Compound; Symmetry; System; Method; Cell volume per atom [Å^3/atom]; observed
Ba₂InAsO₆; Fm3̄m; -; DFT-PBEsol; 13.0; -
4Hb-TaS2; P63/mmc; -0.5% biaxial strain in the (0001) plane; rVV10; 19.6; unstrained TaS2 (Fmm2): volume 35.06 Å³/atom (diffraction)
Y₄Se₃O₄; Amm2; -; MACE-MPA-0 (machine-learned potential); 18.3; -
Hg₂Ag₃; C2/m; -; BEEF-vdW; 20.9; -
Sn₃S₂Se₄; Cm; (001) in-plane biaxial strain of +0.5%; rVV10; 26.0; -
ScNi₄Ga; Cmmm; -; DFT-PBEsol; 12.9; -
In₂GaP₃; P3m1; (0001) in-plane biaxial strain of -1.5%; GFN1-xTB (tight binding); 24.4; -
CsRbLiSb; P2₁/m; -; SCAN+rVV10; 40.4; -